| Crystal | Symmetry | Case | Theory | Remark | Result | measured |
|---|---|---|---|---|---|---|
| ordered GaTe0.75S0.25 | P3m1, No. 156 | - | PET-OMat-S+D3(BJ) (machine-learned potential) | - | minimum optical phonon frequency ω_min at the Γ point (imaginary modes negative) 18.78 1/cm | - |
| L11 AgSbTe2 | - | - | GGA-PBEsol | - | density of states within about 0.2 eV of the Fermi energy 0.277 states/eV per atom; average Fermi velocity 7.158 10⁵ m/s; Drude plasma energy ħω_p averaged over directions 3.982 eV; in-plane Drude plasma frequency 3.936 eV; c-axis Drude plasma frequency 4.072 eV; ⟨ρλ⟩ (orientational average) 23.04 10⁻¹⁶ Ω m² | - |
| Mn3Pt | P63/mmc | +4.5% uniaxial strain along [1-100] | PET-OMat-S (machine-learned potential) | - | ΔE vs. the undeformed cell 14.26 meV/atom; uniaxial stress (tension positive) 8.562 GPa | - |
| CdMnTe2 | P3m1, No. 156 | - | PET-OMat-S (machine-learned potential) | not the ground state; without LO-TO splitting | highest-frequency Γ mode without LO–TO splitting 176 1/cm | - |
| AlB3N3As | P3m1 | at 2 GPa | PBE+D3(BJ) | - | density of states within about 0.2 eV of the Fermi energy 0.193 states/eV per atom | - |
| rhombohedral Bi2Te3 | - | - | B3LYP | - | theoretical energy band gap 1.24 eV | band gap = 0.13 eV (298 K) |
| KHgI3 | Pm-3m, No. 221 | - | r²SCAN | - | density 4.814 g cm⁻³; mean nearest-neighbour (NN) spacing 3.238 angstrom; a-axis lattice constant 5.981 angstrom; average nearest-neighbor distance at the 6-coordinate Hg site 2.991 angstrom | - |
| h-BN | - | biaxial ε∥ = -1.5%, (0001) plane | HSE06@PBE | - | theoretical minimum direct energy gap 4.975 eV | BN (hexagonal (layered), P63/mmc): smallest direct gap = 6.42 eV (film, 300 K, photocurrent excitation spectroscopy) |
| zinc blende CuI | - | at 2 gigapascals | HSE | - | theoretical minimum direct energy gap 2.775 eV | CuI (sphalerite, F-43m) at ambient pressure: band gap = 2.95 eV (298 K, direct) |
| Cs2AgYBr6 | I4/mmm, No. 139 | - | GGA-PBEsol | - | theoretical energy band gap 3.13 eV | - |
| ordered In0.25Ga0.75P0.25As0.75 | Pmm2, No. 25 | +1.5% strain applied along the [010] axis | GGA-PBE | - | ΔE vs. the undeformed cell 1.607 meV/atom; uniaxial stress (tension positive) 1.387 GPa | - |
| ScB3N4 | Pm | - | GFN1-xTB (tight binding) | - | volume per atom 7.7 Å³/atom | - |
| AlBiSc2O6 | R32, No. 155 | - | MACE-MPA-0 (machine-learned potential) | - | formation energy from the elements -2.74 eV/atom | - |
| TaVS5 | Pmn2_1, No. 31 | - | HSE | - | theoretical energy band gap 1.61 eV | - |
| defect chalcopyrite ZnGa2Se4 | - | ε_biax = +2% in the (001) plane, all other strains zero | r²SCAN | - | theoretical energy band gap 1.90 eV | unstrained ZnGa2Se4 (defect chalcopyrite, I-4): band gap = 2.2 eV (298 K, approximate) |
| Cd2ZnTe3 | I-4m2, No. 119 | - | GGA-PBE | - | Hill-averaged shear modulus GH 15.57 GPa; isotropic Young's modulus in the Voigt–Reuss–Hill (VRH) scheme 41.06 GPa; second-order elastic constant C11 61.95 GPa; second-order elastic constant C12 19.40 GPa; second-order elastic constant C13 31.23 GPa | - |